DFT results

formula & space group & system & theory & remark & result & observed \\
\hline
Cd$_{5}$MgS$_{3}$Se$_{3}$ & P3m1 & - & HSE06 hybrid DFT & - & calculated minimum direct band gap 1.874 eV; direction-averaged hole mass m$_{h}$ (harmonic mean) 0.403 m0 & - \\
InNaAg$_{2}$I$_{4}$ & P2/m & constrained to the K$_{2}$NaInI$_{4}$ lattice & MVS & - & calculated minimum direct band gap 2.978 eV & - \\
MgZn3O4 & Cmmm & -2.4% uniaxial strain along [100] & RS-DDH & - & calculated minimum direct band gap 3.574 eV & Mg0.25Zn0.75O (alloy, wurtzite, P63mc): band gap = 3.8 eV (film, 300 K, optical absorption) \\
2H-chromium disulfide & P6$_{3}$/mmc & +1.8% shear deformation between [11-20] and [0001] & rVV10 & - & calculated minimum direct band gap 0.872 eV & - \\
Li3Ti3Ir3SnSi2 & Imm2 & +2.25% biaxial strain in the (100) plane, other dimensions held & DSH & - & calculated minimum direct band gap 1.758 eV & - \\
Sr2CdH6 & Fm-3m & on the lattice of Ba2CdH6 & HSE06 hybrid DFT & - & calculated minimum direct band gap 2.015 eV & - \\
AlGa$_{7}$N$_{8}$ & P3m1 & - & SCAN0 & - & calculated minimum direct band gap 4.313 eV & - \\
ordered Mg$_{0.5}$Hg$_{0.5}$S$_{0.25}$Se$_{0.25}$Te$_{0.5}$ & Cmm2 & on the lattice of Cd2Hg2SSeTe2 & DFT-LDA & - & calculated minimum direct band gap 0.315 eV & - \\
half-Heusler NbIrGe & F-43m & -3% uniaxial strain along [111] & r2SCAN meta-GGA & - & calculated minimum direct band gap 1.343 eV & - \\
ScGaAl2N4 & Cmmm & +2.4% uniaxial strain along [100], other dimensions held & PBE0 & - & calculated minimum direct band gap 4.143 eV & - \\
CuLiS & P6$_{3}$/mmc & - & vdW-DF2 & - & calculated minimum direct band gap 0.561 eV & - \\
Ag$_{4}$S$_{3}$O$_{3}$ & P1 & - & HSE06 hybrid DFT & - & calculated minimum direct band gap 1.042 eV & - \\
BiMg$_{4}$PN$_{6}$ & Cm & - & HSE06 hybrid DFT & - & calculated minimum direct band gap 2.854 eV & - \\
BN (boron nitride) & F-43m & [111] axis strained uniaxially by -0.5% & non-SCC DFTB (tight binding) & - & calculated minimum direct band gap 8.924 eV & BN (hexagonal layered, P63/mmc): smallest direct gap = 6.36 eV (film, 300 K, photocurrent excitation spectroscopy) \\
MgSnF6 & Fm-3m & - & HSE06 hybrid DFT & - & calculated minimum direct band gap 7.499 eV & - \\
Ga$_{5}$As$_{4}$Sb & I-4 & constrained to the In$_{5}$As$_{4}$Sb lattice & r2SCAN0 & doubtful: the run may have ended in a false, metastable or unconverged electronic or spin state & calculated minimum direct band gap 0.406 eV & - \\
PbCsSbBr$_{6}$ & P312 & - & r2SCAN0 & - & calculated minimum direct band gap 4.385 eV & - \\
Zn$_{3}$Cd$_{4}$S$_{5}$Te$_{2}$ & R3m & - & HISS & - & calculated minimum direct band gap 0.847 eV; direction-averaged hole mass m$_{h}$ (harmonic mean) 0.349 m0 & - \\
PbAgTeF & P4/nmm & at p = 1.5 GPa & r2SCANh & - & calculated minimum direct band gap 2.239 eV & - \\
Bi$_{2}$CdSr$_{2}$ & Cmc2$_{1}$ & - & DFT (PBEsol) & doubtful: the gap is so narrow that the bands may be crossed or inverted & calculated minimum direct band gap 0.076 eV & - \\
BeSe & P42/mnm & - & TASK & - & calculated minimum direct band gap 4.795 eV & BeSe (zincblende, F-43m): smallest direct gap = 5.5 eV (direct gap at zone centre) \\
Al$_{2}$InN$_{3}$ & P3m1 & at p = 1.5 GPa & HSE06 hybrid DFT & - & calculated minimum direct band gap 2.347 eV & - \\
Ga$_{4}$AsP$_{3}$ & I-42m & - & r2SCAN meta-GGA & - & calculated minimum direct band gap 1.834 eV & - \\
lithium niobate-type zinc metagermanate & - & +5.4% shear deformation between [1-100] and [11-20] & DFT (PBEsol) & - & calculated minimum direct band gap 1.593 eV & - \\